First-principles data

Compound  Space group  System  expt.  Method  Remark  Result
GeSb₂Te₄  R3m, #160  neutral O interstitial (Oᵢ), 28-atom cell, from the pure elements  -  MACE-MPA-0 (machine-learned potential)  doubtful: it includes the strain energy of another functional's geometry  formation energy -1.02 eV
ordered In₀.₅Ga₀.₅Se  Pm, #6  2D form, 1 layer  -  DFT-LDA  -  ionization potential 5.92 eV
(110)-oriented rocksalt AlN surface  -  22.9 Å film  AlN (wurtzite, P63mc): electron affinity = 1.9 eV (298 K)  PBE+D4  -  electron affinity 3.26 eV
ordered Ga₀.₅In₀.₅As₀.₅Sb₀.₅  P3m1, #156  -  -  DFT (PBE)  -  volume 29.8 Å³ per atom
InGa₂Te₃  -  2D form  -  HSE03  -  calculated band gap 2.01 eV
rocksalt NaF  Fm3̄m, #225  -  volume = 12.49 Å³/atom (341 K, diffraction)  DFT (PBE)  -  volume 12.9 Å³ per atom
(110)-oriented rocksalt ZrN surface  Fm3̄m, #225  11.4 Å film  -  PET-OMAD-S (machine-learned potential)  -  surface energy 2.84 J/m²
SnSi2GeO8  Pm  -  -  PBE+D3(BJ)  -  hole mass (harmonic mean over directions) 1.455 m_e
ScGe₂SbTe₅  P3m1, #156  neutral Ge antisite on the Sb site (Ge_{Sb}), 36-atom cell, from the pure elements  -  DFT-LDA  doubtful: it includes the strain energy of another functional's geometry  formation energy 0.20 eV
Ti2TaVSi4  Pmm2  -  -  DFT (PBE)  -  density of states within about 0.4 eV of the Fermi level 0.576 states/eV per atom
diamond-cubic Ge  -  neutral native Ge interstitial (Geᵢ), 32-atom cell  -  DFT (PBE)  doubtful  density of states within about 0.4 eV of the Fermi level 0.233 states/eV per atom
ordered GaTe₀.₅Se₀.₅  -  2D form  -  r2SCAN meta-GGA  -  calculated band gap 1.71 eV
(112̄0)-oriented LiNbO3-type ZnGeO₃ surface  R3c, #161  10.1 Å film  -  rigid-ion Morse (force field)  doubtful: the cell isn't fully relaxed  surface energy 1.91 J/m²
ordered Hf₀.₂₅Zr₀.₅Ti₀.₂₅Si  Pm, #6  Sc at the Zr position (Sc_{Zr}) (site 1 of 2), 1 in 8  -  r2SCAN meta-GGA  -  density of states within about 0.4 eV of the Fermi level 0.327 states/eV per atom
wurtzite CdSe  P6₃mc, #186  -  a = 4.299, c = 7.015 Å (300 K)  DFT (PBE)  -  lattice constant a 4.374 Å; lattice constant c 7.141 Å
(010)-oriented ordered Cd₀.₅Zn₀.₅O surface  Pmc2₁, #26  18.0 Å film  -  MACE-MPA-0+D3(BJ) (machine-learned potential)  -  surface energy 1.01 J/m²